First-principles data

SCAN run on tin monoxide (Cmc21, #36), at p = 0.5 GPa finished: mh* (harmonic average over directions) = 0.880 mₑ
PET-OMAD-S (machine-learned potential) run on Ag2Cu3NiIn2 (R3m), at 3 GPa finished: average volume per atom = 14.5 Å3/atom
HSEsol run on copper indium diselenide, sheet finished: ionisation energy = 6.12 eV
DFT-r2SCAN run on LaPbAlTiO6 (P42/mmc, #131) (remark: doubtful) finished: electron effective mass m* = 1.47 mₑ
DFT-PBE run on Mg2Zn2SeTe3 (Fmm2, #42) finished: mh* (harmonic average over directions) = 0.325 mₑ
DFT-PBE run on L12 PdFe3, FM spin arrangement finished: unit cell dimension a = 3.727 Å, volumetric mass density = 8.784 g cm⁻³, mean nearest-neighbour distance = 2.636 Å; vs experiment: PdFe3 (Pm-3m): a = 3.818 Å (diffraction)
DFT-PBEsol run on CoPt2NiSi4 (Pm, #6), +1% uniaxial strain parallel to [001] finished: unit cell dimension a = 5.301 Å, cell length b = 3.390 Å, lattice parameter c = 5.890 Å, volumetric mass density = 9.727 g cm⁻³, mean nearest-neighbour distance = 2.310 Å, shortest bond length from Pt to its first coordination sphere = 2.368 Å
DFT (LDA) run on Mg2SnZrS2O4 (I4/m, #87) finished: average volume per atom = 14.8 Å3/atom
DFT-PBE run on tin disulfide (P6222, #180) finished: volumetric mass density = 2.724 g cm⁻³, mean nearest-neighbour distance = 2.436 Å, unit cell dimension a = 7.056 Å, lattice parameter c = 7.755 Å, mean bond length between the S site and its 2 nearest neighbours = 2.436 Å; vs experiment: SnS2 (hexagonal, P-3m1): density 4.51 g/cm³
GW (G0W0@PBE) run on cubic BAs (F-43m) finished: computed Eg (direct) = 4.066 eV; vs experiment: smallest direct gap 4.12 eV (zinc blende, 300 K, spectroscopic ellipsometry)
SCAN run on CeRu2Si2 (I4/mmm, #139) finished: net magnetic moment μ = 0.19 μB per atom
DFT-PBE run on NaCu3F7 (C2/c, #15), (010) in-plane biaxial strain of -4.5%, no out-of-plane cell relaxation (remark: doubtful) finished: mean nearest-neighbour distance = 1.932 Å, shortest bond length from F to its first coordination sphere = 1.886 Å, longest center-to-vertex distance in the F coordination polyhedron = 1.929 Å
DFT-PBEsol run on LaYTa2O8 (C2) finished: enthalpy of formation = -3.32 eV/atom
PET-OMAD-S (machine-learned potential) run on HfNb3 (P-6m2, #187) finished: lowest q = 0 optical phonon frequency ν_opt (minus sign if imaginary) = -88.42 cm^-1
vdW-DF run on PbMgSeTe (R3m) finished: mh* (harmonic average over directions) = 0.324 mₑ
PET-MAD-S 1.6+D3(BJ) (machine-learned potential) run on HfPtSe4 (P2/m) finished: lowest q = 0 optical phonon frequency ν_opt (minus sign if imaginary) = -49.13 cm^-1
DFT-PBE run on TaMo3Se8 (Imm2, #44), -0.5% isotropic strain within the (010) plane (remark: doubtful) finished: mean density of states in a window of roughly ±0.4 eV centred on EF = 0.272 states/eV per atom
DFT (LDA) run on WSiC2 (P63mc, #186), +3% uniaxial strain parallel to [11-20] finished: mean density of states in a window of roughly ±0.2 eV centred on EF = 0.346 states/eV per atom
DFT-PBE run on quartz (silica) (P3221, #154), at p = 4 GPa (remark: doubtful) finished: mh* (harmonic average over directions) = 3.245 mₑ
SevenNet-0+D3(BJ) (machine-learned potential) run on KLaZr2O6 (Amm2) finished: lowest q = 0 optical phonon frequency ν_opt (minus sign if imaginary) = -40.30 cm^-1
DFT-r2SCAN run on Al2NbSbO8 (Cm, #8) finished: enthalpy of formation = -2.64 eV/atom
DFT-PBEsol run on MnFe6Pt2Pd (P4mm), -0.5% uniaxial strain along [001] finished: mean lateral strain ε_lat = 0.211 %
MACE-MPA-0 (machine-learned potential) run on ScCd4 (I4/m, #87) finished: bulk modulus B0 = 49 GPa
DFT-PBEsol run on tantala (Pmmn, #59), -1.5% isotropic strain within the (010) plane finished: electron effective mass m* = 0.41 mₑ